Compound  Space group  System  experiment  Theory  Remark  Result
orthorhombic NbAsS  Immm  -3% uniaxial strain along [001]  -  SevenNet-0 (machine-learned potential)  -  volume 17.6 Å³/atom
VW3CN3  P3m1  -  -  GGA-PBEsol  -  bulk elastic modulus 385 GPa
rhombohedral IGZO  R3m  -  InGaZnO4 (R-3m): band gap 3.27 eV (powder, optical gap)  HSE  -  theoretical energy gap 3.01 eV
Sb3InSe2S2Te2  Cm  -  -  r2SCAN+D3(BJ)+SOC  -  mh* (harmonic average over directions) 0.237 m₀
half-Heusler ZrNiGe  F-43m  -1.5% biaxial strain in the (001) plane  -  PET-OMat-S (machine-learned potential)  -  energy relative to the unstrained structure 6.978 meV atom⁻¹; mean in-plane stress σ∥ (positive = tensile) -4.478 GPa
CdMg2Zn2Se5  R3m  -  -  HSE  -  volume 25.6 Å³/atom
tetragonal MgHgTe₂  P4̄m2  -0.5% biaxial strain in the (001) plane  -  r²SCAN  without LO-TO splitting  maximum zone-center phonon frequency (no LO-TO splitting) 252 cm⁻¹
tetragonal AgIn₂SbTe₂  I4̄m2  -  -  PET-OMAD-S (machine-learned potential)  -  lowest zone-center optical phonon frequency (negative if imaginary) 34.73 cm⁻¹
TeOF2  P1  -  -  optB86b-vdW  doubtful: it relaxed to a cell whose proportions differ from the given one's by over 8%  theoretical energy gap 2.88 eV
tetragonal HfMoCu  P4/nmm  -  -  GGA-PBEsol  -  N(E) within ~0.2 eV of EF 0.453 states/eV per atom
orthorhombic BaSrCaAs₂  Cmc2₁  -  -  PET-OMAD-S (machine-learned potential)  -  volume 32.7 Å³/atom
rhombohedral zinc metasilicate  R3c  -  -  AFQMC  -  cohesive energy of the solid 5.223 eV/atom
trigonal HfSn₂S₅Se  P3m1  on the lattice of HfTi2S5Se  -  HSE06+D3(BJ)  -  theoretical energy gap 0.50 eV
Li2BaSrAs2  P-3m1  -  -  SevenNet-l3i5 (machine-learned potential)  -  elastic stiffness constant C44 24.10 GPa; Poisson's ratio (Voigt–Reuss–Hill average) 0.243; polycrystalline longitudinal sound velocity 4.004 km s⁻¹; polycrystalline transverse sound velocity 2.333 km s⁻¹; Debye temperature derived from elastic moduli 260.6 K
L10 NiFe  P4/mmm  +3% uniaxial strain along [100]  unstrained NiFe (P4/mmm): volume 11.49 Å³/atom (diffraction)  MACE-MPA-0 (machine-learned potential)  -  volume 11.6 Å³/atom
orthorhombic LiH₂I  Pmmn  -  -  rVV10  without LO-TO splitting  maximum zone-center phonon frequency (no LO-TO splitting) 4315 cm⁻¹